Within HSE06@PBE, a sheet of Sn2S3Se (Pmc21) (2 monolayers) is found to have a calculated smallest direct gap of 1.719 eV.
As measured, bulk InAs (F-43m) has a band gap of 0.35 eV (bulk). indium monoarsenide (001) (Pa-3) (7.5 Å slab) was studied in HSE03 (remark: doubtful: the cells may differ in a second way, such as a distortion that only some of them made, so their differences needn't come from the stated change), where its calculated smallest direct gap equals 1.563 eV.
A sheet of MgZnCl4 (C2/m) (2 monolayers) was studied in HSE06@PBE, where its calculated smallest direct gap equals 6.058 eV.
In experiments on bulk SnO2 (rutile, P42/mnm), the band gap is 3.5 eV. Within PBEsol, the (100) surface of rutile SnO2 (P42/mnm) (7.2 Å film) is found to have a calculated smallest direct gap of 1.819 eV.
Sc3InN4 (100) (I4/mmm) (4.5 Å slab) was studied in r²SCAN, where its calculated smallest direct gap equals 1.647 eV.
In the lab, bulk MgO (Fm-3m) shows a band gap of 7.8 eV. magnesium monoxide (110) (Fm-3m) (9.0 Å slab) was studied in HSE06@PBE, where its calculated smallest direct gap equals 3.617 eV.
Within PBE0@PBE, Ga4AlP5 (Imm2) is found to have a calculated smallest direct gap of 3.073 eV.
Within HSE06@PBE, LiAgF2 (110) (I-42d) (7.3 Å slab) is found to have a calculated smallest direct gap of 3.794 eV.